DFT results

MoF3 (Pm-3m, cubic)
functional: a test of r2SCAN+U's magnetic order (no splitting calculated)
average altermagnetic spin splitting (HSE06): 0.000 eV

Hg3AsTeBr (P3, trigonal)
functional: HSE06 hybrid DFT
calculated smallest direct band-gap energy Eg,dir: 2.45 eV

SrLi4As2 (R-3m, rhombohedral)
functional: DFT (PBE)
calculated smallest direct band-gap energy Eg,dir: 1.42 eV

V4B5C (Cmcm, orthorhombic)
functional: DFT (PBE)
density: 5.36 g/cm³
energy above the convex hull of competing phases: 29 meV/atom
atomisation energy per atom: 6.79 eV atom⁻¹
DOS at EF: 0.42 per eV per atom

SrSiN2 (I-42d, tetragonal)
functional: r2SCAN+rVV10
volume: 13.0 Å³ per atom
lab value: SrSiN2 (P21/c): volume 13.71 Å³/atom (150 K, diffraction)

BeMgH4 (I-4, tetragonal)
functional: r2SCAN meta-GGA
volume: 11.1 Å³ per atom

NaB3C (P4/mbm, tetragonal)
functional: r2SCAN meta-GGA
magnetization M: 0.00 μB per atom

MgCoSe2 (R3m)
functional: r2SCAN+rVV10
E_f: -0.81 eV atom⁻¹